{"formula": "Ag2SbGaO4", "sg": "P-3m1", "xc": "MS-B86bl", "calculated lowest direct band-gap energy E_dir [eV]": 1.138}
{"formula": "AlBP2", "sg": "R3m", "xc": "PBE0", "calculated lowest direct band-gap energy E_dir [eV]": 3.122}
{"formula": "ScGaN2", "sg": "C2/m", "xc": "DFT-HSE06", "calculated lowest direct band-gap energy E_dir [eV]": 2.554}
{"formula": "Ag2ZnTiS4", "sg": "I-4", "xc": "ωB97X", "calculated lowest direct band-gap energy E_dir [eV]": 7.238}
{"formula": "ZnIn2Se4 (zinc indium selenide)", "sg": "P-42m", "case": "+1% biaxial strain in the (001) plane", "expt.": "unstrained ZnIn2Se4 (alloy, I-42m): smallest direct gap 1.82 eV", "xc": "GW (G₀W₀@r2SCAN)", "calculated lowest direct band-gap energy E_dir [eV]": 1.982}
{"formula": "h-BN", "sg": "P63/mmc", "case": "+2.4% uniaxial strain along [1-100]", "expt.": "BN (hexagonal (h-BN), P63/mmc): smallest direct gap 6.45 eV (film, doped, 300 K, photocurrent excitation spectroscopy)", "xc": "r2SCAN+rVV10", "calculated lowest direct band-gap energy E_dir [eV]": 5.056}
{"formula": "ZnSiN2 (zinc silicon nitride)", "sg": "P3m1", "case": "-0.75% uniaxial strain along [11-20]", "xc": "mTASK", "calculated lowest direct band-gap energy E_dir [eV]": 1.866}
{"formula": "Cd2STe", "sg": "R3m", "xc": "r2SCAN+D3(BJ)", "calculated lowest direct band-gap energy E_dir [eV]": 0.451}
{"formula": "Ba2TlTaO6", "sg": "Fm-3m", "xc": "LC-ωPBE", "calculated lowest direct band-gap energy E_dir [eV]": 9.840}
{"formula": "PbS2 (lead(IV) sulfide)", "sg": "I4/mcm", "case": "+2.4% uniaxial strain along [100]", "xc": "DFT-HSE06", "calculated lowest direct band-gap energy E_dir [eV]": 1.408, "elastic strain energy [meV atom⁻¹]": 1.565, "axial stress under uniaxial loading (tensile positive) [GPa]": 0.883}
{"formula": "La3CuSnSe7", "sg": "P63", "case": "+2.4% biaxial strain in the (0001) plane", "xc": "DFT-r2SCAN", "calculated lowest direct band-gap energy E_dir [eV]": 1.771}
{"formula": "K4GaI5", "sg": "I4", "case": "on the lattice of Rb4GaI5", "xc": "DFT-r2SCAN", "calculated lowest direct band-gap energy E_dir [eV]": 3.752}
{"formula": "TeOCl2", "sg": "Pca21", "xc": "DD-r2SCANH+SOC", "calculated lowest direct band-gap energy E_dir [eV]": 4.168}
{"formula": "Zn2Sn2As3Sb", "sg": "C2", "case": "-0.8% biaxial strain in the (001) plane", "xc": "HISS", "calculated lowest direct band-gap energy E_dir [eV]": 0.905, "elastic strain energy [meV atom⁻¹]": 1.247, "average in-plane normal stress (+ tensile, − compressive) [GPa]": -0.948}
{"formula": "Cu3N (copper nitride)", "sg": "Pm-3m", "case": "+1.5% biaxial strain in the (001) plane", "expt.": "Cu3N (Pm-3m): smallest direct gap 1.77 eV (direct Tauc gap, N-rich film sputtered in N2+Ar at 3.5 Pa, surface oxidised, transmission)", "xc": "HISS", "calculated lowest direct band-gap energy E_dir [eV]": 2.077, "elastic strain energy [meV atom⁻¹]": 5.238, "average in-plane normal stress (+ tensile, − compressive) [GPa]": 3.906}
{"formula": "NaInF2Cl2", "sg": "P4/mmm", "xc": "PBEsol+D3", "calculated lowest direct band-gap energy E_dir [eV]": 3.096}